## FrCsAt2 (P4/mmm, tetragonal), (001) plane strained biaxially by +1.6%, remaining dimensions unchanged
r2SCAN meta-GGA results
computed VBM–CBM gap: 3.2 eV

## Hf4Si3GeS4 (I-42m), on the lattice of Nb4Si3GeS4
SCAN results
computed VBM–CBM gap: 0.0 eV

## TeSe2 (R-3m, rhombohedral)
optPBE-vdW results
remark: doubtful: the gap is so narrow that the bands may be crossed or inverted
computed VBM–CBM gap: 0.1 eV

## ZnCdN12 (P1)
HSE06 hybrid DFT results
computed VBM–CBM gap: 4.3 eV

## LiBaP (P-6m2, hexagonal)
TPSS results
computed VBM–CBM gap: 0.7 eV

## Ta2WTiC4 (Amm2, orthorhombic)
DFT (PBEsol) results
computed VBM–CBM gap: 0.0 eV

## ilmenite-type MgGeO3, +0.5% uniaxial strain parallel to [0001]
HSE06 hybrid DFT results
computed VBM–CBM gap: 5.9 eV
experiment: unstrained MgGeO3 (Pbca): optical gap 5.68 eV (polycrystal, 295 K, diffuse reflectance)

## face-centered cubic Ir, biaxial ε_∥ = +1.6%, (111) plane
vdW-DF2 results
computed VBM–CBM gap: 0.0 eV
experiment: unstrained Ir (fcc, Fm-3m): band gap 0 eV (a metal, no gap)

## Al5P3Sb2 (R3m, rhombohedral)
HSE06 hybrid DFT results
computed VBM–CBM gap: 0.8 eV

## Ta3MoSiP3 (Amm2)
HSE06 hybrid DFT results
computed VBM–CBM gap: 0.0 eV

## PtN2 (Pa-3)
HSE06 hybrid DFT results
computed VBM–CBM gap: 2.7 eV

## Be2Si2P3As (C2)
HSE06 hybrid DFT results
computed VBM–CBM gap: 1.6 eV

## Ba2NiGe (R3m, rhombohedral), at the lattice parameters of Ba2PdGe
HSE06 hybrid DFT results
computed VBM–CBM gap: 0.0 eV

## Mn3Mo (Immm, orthorhombic)
revTPSS results
remark: doubtful
computed VBM–CBM gap: 0.0 eV

## Lu2ZrInO (P4/mmm, tetragonal)
AM05 results
computed VBM–CBM gap: 0.0 eV

## MgZn3O4 (P-4m2, tetragonal), (001) plane strained biaxially by +3%, remaining dimensions unchanged
DFT (PBEsol) results
computed VBM–CBM gap: 1.0 eV
experiment: MgZn3O4 (alloy, P63mc): band gap 3.83 eV (film, optical absorption)

## CdZnS2 (R3m, rhombohedral)
B3PW91 results
computed VBM–CBM gap: 2.7 eV

## CsCa4As3 (P4/mmm)
GW (G₀W₀@r²SCAN) results
computed VBM–CBM gap: 1.6 eV

## GaPSSe3 (P1, triclinic), (001) plane strained biaxially by +1.5%, remaining dimensions unchanged
HISS results
computed VBM–CBM gap: 3.1 eV

## VTe4 (P4/mcc, tetragonal), at the lattice parameters of TaTe4
DFT-LDA results
computed VBM–CBM gap: 0.0 eV

## TlCdFBr2 (P21/m, monoclinic)
vdW-DF3-opt1 results
computed VBM–CBM gap: 3.0 eV

## chalcopyrite CdGeP2 (I-42d), +1% biaxial strain in the (001) plane, other dimensions held
PBE0 results
computed VBM–CBM gap: 2.2 eV
experiment: unstrained CdGeP2 (chalcopyrite, I-42d): band gap 1.8 eV (298 K)

## zinc-blende SiGe (F-43m), +4.5% shear strain between [001] and [110]
GLLB-SC results
computed VBM–CBM gap: 0.6 eV
experiment: Si0.5Ge0.5 (alloy, amorphous): optical gap 1.45 eV (film, hydrogenated a-Si,Ge:H, about 50 at.% Ge, glow discharge, Tauc plot)

## GaAlPSb (Pmm2, orthorhombic), biaxial ε_∥ = +1%, (010) plane
SCAN0 results
computed VBM–CBM gap: 1.6 eV

## CdZn3SeTe3 (Amm2, orthorhombic), biaxial ε_∥ = +1%, (010) plane
M08-HX results
computed VBM–CBM gap: 4.1 eV

## Zr3Cd (Pm-3m, cubic)
r2SCAN meta-GGA results
computed VBM–CBM gap: 0.0 eV

## Ga7AlS8 (P3m1, trigonal), +0.5% uniaxial strain parallel to [11-20]
HSE06+D3(BJ) results
computed VBM–CBM gap: 2.0 eV

## In3Al2PSb4 (R3m, rhombohedral)
MS0 results
computed VBM–CBM gap: 0.0 eV

## BaYZn (P4/mmm, tetragonal)
HSE06 hybrid DFT results
computed VBM–CBM gap: 0.0 eV

## Hg4SSeTe2 (P3m1)
r2SCAN meta-GGA results
computed VBM–CBM gap: 0.0 eV

## SrTaP2O8 (C2/m, monoclinic)
r²SCAN+D3(BJ)-ATM results
computed VBM–CBM gap: 0.0 eV

## Au3Ga2B (Pmm2, orthorhombic)
HISS+SOC results
computed VBM–CBM gap: 0.0 eV